Computed values

Calculations on Ga6AlAs7 in No. 160 (under uniaxial strain of +3% in the [1-100] direction) with PBEsol yield a lattice constant a of 4.089 Å, a lattice constant c of 68.28 Å, a density of 4.981 g/cm³, a mean distance to the nearest neighbour of 2.455 Å, a shortest distance from Al to its first shell of neighbours of 2.461 Å and a longest distance from Al to its first shell of neighbours of 2.484 Å.
With PBEsol, we obtain for PbSn2Se3 in No. 164 a volume of 27.0 Å³/atom.
With r²SCAN, we obtain for CoPdSi4 in No. 166 (under uniaxial strain of -3% in the [0001] direction) a mean transverse strain of 1.187 %.
Calculations on a nanosheet of SnPt2S2Te3Se with vdW-DF-cx (remark: doubtful) yield an electron affinity of 4.25 eV.
With PBE+D3, we obtain for double perovskite Cs2CuBiCl6 a volume of 29.7 Å³/atom.
Calculations on SnGeBi4S8 in C2/m with rVV10 yield a shear modulus (Hill average) of 24.23 GPa, a Young's modulus (Hill average) of 60.72 GPa and a Poisson's ratio (Hill average) of 0.253.
With r²SCAN, we obtain for TiAs in No. 225 a volume of 17.3 Å³/atom.
Measurements on LaAlO3 (amorphous) find a band gap of 5.6 eV. With PBE0@PBE, we obtain for LaAlO3 in No. 74 a calculated band gap of 6.29 eV.
Experiment gives Ru2Si3 (P-4c2) a band gap of 0.44 eV (tetragonal, high-temperature phase, above 1200 K, high-temperature resistivity). Calculations on tetragonal Ru2Si3 with HSE06@PBE yield a calculated smallest direct gap of 0.850 eV.
With PBE, we obtain for Ti3VO8 in No. 115 (under uniaxial strain of -1.5% in the [001] direction) a lattice constant a of 3.803 Å, a lattice constant c of 9.486 Å, a density of 3.903 g/cm³, a mean distance to the nearest neighbour of 1.940 Å, a shortest distance from O to its first shell of neighbours of 1.929 Å and a longest distance from O to its first shell of neighbours of 2.014 Å.
With PBEsol, we obtain for delta-MgB2H8 ((100) biaxial strain, ε = -0.5%) an electron effective mass of 0.61 m_e.
Calculations on W3TaGeSi7 in No. 44 with revPBE (remark: doubtful: it includes the strain energy of another functional's geometry) yield a formation energy of -0.26 eV/atom.
Calculations on FePt2Cu in No. 47 with PBE yield a calculated band gap of 0.00 eV.
As measured, GaAlO3 (alloy, R-3c) has a band gap of 6.45 eV (film, XPS energy-loss onset). Calculations on GaAlO3 in No. 8 with PBEsol yield a calculated band gap of 3.11 eV.
Calculations on InAlPBi in No. 6 with LDA yield a bulk modulus of 56 GPa.
Calculations on InB2Sb3 in No. 156 (1.5 GPa) with PBEsol yield a volume of 21.9 Å³/atom.
Calculations on CdZnO2 in P3m1 with LDA yield a bulk modulus of 130 GPa.
With PBE, we obtain for ordered Mg0.5Zn0.5O in No. 166 ((0001) biaxial strain, ε = +1%) a lattice constant a of 3.072 Å, a lattice constant c of 14.73 Å, a density of 5.036 g/cm³, a mean distance to the nearest neighbour of 2.146 Å, a shortest distance from Mg to its first shell of neighbours of 2.134 Å and a longest distance from Mg to its first shell of neighbours of 2.134 Å.
Calculations on Ge3SO6 in No. 63 (4 GPa) with rev-vdW-DF2 yield a lattice constant a of 9.753 Å, a lattice constant b of 10.25 Å, a lattice constant c of 5.448 Å, a density of 4.217 g/cm³, a mean distance to the nearest neighbour of 1.754 Å and a shortest distance from Ge to its first shell of neighbours of 1.980 Å.
With PBE, we obtain for Sc2AlRuO6 in No. 146 a density of states within about 0.2 eV of the Fermi level of 0.516 states/eV per atom, a spin polarisation near the Fermi level of -98.01 % and a largest spin moment on one atom of 0.747 μB.
With PET-MAD-S 1.6 (machine-learned potential), we obtain for Sc6GaC2Bi in No. 123 a volume of 18.3 Å³/atom.
With GFN1-xTB (tight binding), we obtain for MoSeS in P-3m1 (+1.6% biaxial strain in the (0001) plane) (remark: doubtful: it relaxed to a cell whose proportions differ from the given one's by over 8%) a hole mass (harmonic mean over directions) of 1.289 m_e, an energy relative to the unstrained cell of 5.046 meV/atom and a mean in-plane stress, positive in tension of 2.587 GPa.
Measurements on unstrained MoS2 (R3m) find a volume of 17.61 Å³/atom (diffraction). With PBE+D3(BJ), we obtain for rhombohedral MoS2 (under uniaxial strain of -1% in the [0001] direction) a volume of 17.0 Å³/atom.
With HSE06@PBE, we obtain for RbAlSiO4 in No. 173 (constrained to the KAlSiO4 lattice) a calculated smallest direct gap of 6.697 eV.